DFT results

| Compound | Symmetry | System | Method | Result | measured |
|---|---|---|---|---|---|
| RhCo11 | Pmm2 | +4.5% biaxial strain in the (100) plane | PBEsol | longest Rh bond length in the first coordination shell 2.605 Å; strain along the (100) plane normal -2.926 % | - |
| ordered Mg0.5Zn0.5O | #156 | - | PBE | formation energy from the elements -2.02 eV per atom | - |
| Bi2Fe2Rb | #139 | NM calculation | PW91 | density of states N(E) averaged over approximately EF ± 0.4 eV 1.296 states/eV per atom | - |
| PtK2Br4 | #123 | biaxial ε∥ = +2.4%, (001) plane | PBE | strain along the (001) plane normal -1.238 % | - |
| TiNbAlC | P-6m2 | - | PET-MAD-S 1.6 (machine-learned potential) | formation energy from the elements -0.75 eV per atom | - |
| TiRuO4 | P21/c | +3.38% shear strain between [001] and [010] | PBEsol | net magnetic moment μ 0.08 μB per atom | - |
| ZrN | #194 | - | PBEsol | cell volume per atom 12.3 Å^3/atom | ZrN (Fm-3m): volume 11.99 Å³/atom (diffraction) |
| BeTeO4 | #82 | - | LAK | lowest optical phonon frequency at Γ (imaginary shown as negative) 156.8 1/cm | - |
| Fe2SiP | #26 | antiferromagnetic order between adjacent (001) planes | PBE | lattice parameter along the a axis 2.935 Å; cell parameter along the b axis 5.905 Å; c lattice constant 5.297 Å; mass density 6.178 g/cm3; mean NN distance 2.261 Å | - |
| delta-NbN | - | - | LDA | density of states N(E) averaged over approximately EF ± 0.2 eV 0.426 states/eV per atom; Fermi velocity averaged over the Fermi surface 9.121 10⁵ m/s | - |
| KBe2BO3F2 | R32 | at 5 GPa | GW (G0W0@PBE) | computed lowest direct band-gap energy E_dir 10.48 eV | KBe2BO3F2 (R32) at ambient pressure: optical gap 9.7 eV (7 K, lowest) |
| CuNd2O4 | #69 | - | PBEsol | cell volume per atom 12.4 Å^3/atom | CuNd2O4 (I4/mmm): volume 13.57 Å³/atom (293 K, diffraction) |